Task: estimate the DFT (LDA) result for Br3ClK2Pd (Amm2) (remark: doubtful: it includes the strain energy of another functional's geometry).
Answer: ΔHf -1.44 eV per atom

Task: estimate the DFT-PBEsol result for BaBiNaO6Ti (F-43m).
Answer: ΔHf -2.11 eV per atom

Q: What does DFT (LDA) give for ScTaP2Cl2 (P-6m2)?
A: The ΔHf is -0.61 eV per atom.

Q: What does PW91 give for S2SeSn2Zn (P3m1)?
A: The ΔHf is -0.44 eV per atom.

Q: What does DFT-PBEsol give for CdSTe4 (Pmn21)?
A: The ΔHf is 0.08 eV per atom.

Task: estimate the DFT (r2SCAN) result for CGeOSr (P3m1).
Answer: ΔHf 0.13 eV per atom

In experiments on Bi2O2Se (I4/mmm), the formation enthalpy is -438 kJ/mol (give or take 0.035, at 298 K, from decomposition pressures).
Q: What does AM05 give for Bi2O2Se (I4/mmm)?
A: The ΔHf is -0.98 eV per atom.

Task: estimate the DFT-PBEsol result for Al2Mn (Fm-3m).
Answer: ΔHf 0.15 eV per atom

Task: estimate the DFT (r2SCAN) result for SnSi3O8 (C2/m) (Cm order).
Answer: ΔHf -2.55 eV per atom

Q: What does DFT-PBEsol give for As2PbSi (P3m1)?
A: The ΔHf is 0.26 eV per atom.

Q: What does DFT (LDA) give for Mg2SSe (P3m1)?
A: The ΔHf is -1.37 eV per atom.

Task: estimate the MACE-MPA-0 (machine-learned potential) result for AlBrLiN (R3m) (remark: doubtful: it includes the strain energy of another functional's geometry).
Answer: ΔHf -0.34 eV per atom

Q: What does DFT-PBE give for W3Mo3Co7 (R3m) (remark: doubtful: it includes the strain energy of another functional's geometry)?
A: The ΔHf is -0.03 eV per atom.

In experiments on NTa (phase not stated), the formation enthalpy is -252.4 kJ/mol (298 K).
Task: estimate the PET-OMat-S (machine-learned potential) result for NTa (P63/mmc).
Answer: ΔHf -1.08 eV per atom

Q: What does DFT-PBE give for Cd6S3Se2Te (Cm) (remark: doubtful: it includes the strain energy of another functional's geometry)?
A: The ΔHf is -0.63 eV per atom.

Task: estimate the SevenNet-0 (machine-learned potential) result for CoPdSi2W8 (P422).
Answer: ΔHf -0.07 eV per atom

Task: estimate the DFT (r2SCAN) result for PdSb2Sn (R3m) (remark: doubtful: it includes the strain energy of another functional's geometry).
Answer: ΔHf -0.06 eV per atom

Q: What does MACE-MPA-0 (machine-learned potential) give for ReS3SeW (P3m1) (remark: doubtful: it includes the strain energy of another functional's geometry)?
A: The ΔHf is -0.48 eV per atom.

Q: What does MACE-MPA-0 (machine-learned potential) give for AlInSb2 (P3m1)?
A: The ΔHf is -0.13 eV per atom.

Q: What does DFT-PBE give for Cu4MgO5 (R3m)?
A: The ΔHf is -0.87 eV per atom.

Task: estimate the DFT-PBEsol result for Cu2Mn2AsP (P4mm) (remark: not the ground state).
Answer: ΔHf -0.12 eV per atom

Task: estimate the DFT (r2SCAN) result for Bi2GeS8Sb2Sn (P2) (remark: doubtful: it includes the strain energy of another functional's geometry).
Answer: ΔHf -0.26 eV per atom

Q: What does optB88-vdW give for BiIn3Se2Te4 (R3m) (remark: doubtful: it includes the strain energy of another functional's geometry)?
A: The ΔHf is -0.33 eV per atom.

Q: What does SevenNet-0 (machine-learned potential) give for NbMoGa10 (R-3)?
A: The ΔHf is -0.16 eV per atom.

Task: estimate the DFT-PBE result for Li7Ni9Sb8 (Fm-3m).
Answer: ΔHf -0.38 eV per atom

Q: What does DFT-PBEsol give for Al4AsP2Sb (Pmm2)?
A: The ΔHf is -0.38 eV per atom.

Q: What does LAK give for AsBGaN (P3m1) (remark: doubtful: it includes the strain energy of another functional's geometry)?
A: The ΔHf is 0.29 eV per atom.

Q: What does DFT (r2SCAN) give for Mn3Ni (Pm-3m) (remark: doubtful)?
A: The ΔHf is 0.40 eV per atom.

Measurements on AsIn (F-43m) find a formation enthalpy of -58.6 kJ/mol, or -0.304 eV/atom (298 K).
Task: estimate the PBE+D3(BJ) result for rock-salt AsIn (Fm-3m).
Answer: ΔHf -0.06 eV per atom

Task: estimate the rev-vdW-DF2 result for Ge2Se3Sn2Te (Pm).
Answer: ΔHf -0.29 eV per atom

Task: estimate the DFT-PBE result for Al2NP (R3m) (remark: doubtful: it includes the strain energy of another functional's geometry).
Answer: ΔHf -0.64 eV per atom

Q: What does DFT-PBEsol give for AgNiRh6 (P-6m2)?
A: The ΔHf is 0.22 eV per atom.